DFT results

Task: estimate the DFT-r2SCAN result for In<sub>2</sub>GaAsSb<sub>2</sub> [P3m1, no. 156] (+0.75% equibiaxial strain in (0001)) (remark: without LO-TO splitting).
Answer: top optical phonon 217 cm⁻¹

Q: What does DFT-r2SCAN give for K<sub>3</sub>ZnF<sub>6</sub> [P-1, no. 2] (+1.5% equibiaxial strain in (001)) (remark: without LO-TO splitting)?
A: The top optical phonon is 453 cm⁻¹.

Task: estimate the HSE06+D3 result for C<sub>2</sub>H<sub>6</sub>Zn [P2<sub>1</sub>/c, no. 14] (P = 1 GPa) (remark: without LO-TO splitting).
Answer: top optical phonon 3136 cm⁻¹

Q: What does rVV10 give for Rn [P6<sub>3</sub>/mmc, no. 194] (P = 3 GPa) (remark: without LO-TO splitting)?
A: The top optical phonon is 74 cm⁻¹.

Task: estimate the DFT-PBEsol result for 3C-SiC [F-43m] (+1.5% biaxial strain in the (111) plane) (remark: without LO-TO splitting).
Answer: top optical phonon 778 cm⁻¹
As measured, unstrained SiC (3C (zinc blende), F-43m) has a highest zone-centre phonon of 797.5 cm⁻¹ (292 K, FTIR reflectance).

Q: What does vdW-DF2 give for Hf<sub>2</sub>SnSSe<sub>5</sub> [Cm, no. 8] (under uniaxial strain of +3% in the [010] direction) (remark: without LO-TO splitting)?
A: The top optical phonon is 278 cm⁻¹.

Task: estimate the HSE06+D3 result for AsCl2Br [P1] (at 2 GPa) (remark: without LO-TO splitting).
Answer: top optical phonon 370 cm⁻¹

Q: What does DFT-PBEsol give for FeMn<sub>3</sub>B<sub>2</sub> [Fmm2, no. 42] (remark: without LO-TO splitting)?
A: The top optical phonon is 630 cm⁻¹.

Task: estimate the DFT (LDA) result for InAlSb<sub>2</sub> [P-4m2, no. 115] (+1.6% equibiaxial strain in (001)) (remark: without LO-TO splitting).
Answer: top optical phonon 313 cm⁻¹

Q: What does DFT-PBEsol give for Sc2Ru3Pt [R-3m] (remark: without LO-TO splitting)?
A: The top optical phonon is 304 cm⁻¹.

Q: What does DFT-r2SCAN give for SrSnO3 [Cmcm] (+1.6% uniaxial strain along [100], other dimensions held) (remark: without LO-TO splitting)?
A: The top optical phonon is 672 cm⁻¹.

Task: estimate the DFT-r2SCAN result for CaCu<sub>3</sub>B [P4mm, no. 99] (remark: without LO-TO splitting).
Answer: top optical phonon 491 cm⁻¹

Q: What does DFT-HSE06 give for PbZn<sub>2</sub>Te<sub>3</sub> [Imm2, no. 44] (constrained to the HgZn<sub>2</sub>Te<sub>3</sub> lattice) (remark: without LO-TO splitting)?
A: The top optical phonon is 207 cm⁻¹.

Task: estimate the DFT-PBEsol result for WCo<sub>3</sub>In<sub>2</sub> [P4/mmm, no. 123] (remark: without LO-TO splitting).
Answer: top optical phonon 239 cm⁻¹

Task: estimate the DFT-PBEsol result for Zr<sub>5</sub>In<sub>3</sub> [Cmmm, no. 65] (remark: without LO-TO splitting).
Answer: top optical phonon 200 cm⁻¹

Task: estimate the PET-MAD-S 1.6 (machine-learned potential) result for Sc<sub>2</sub>SSe<sub>2</sub> [C2/m, no. 12] (remark: without LO-TO splitting).
Answer: top optical phonon 324 cm⁻¹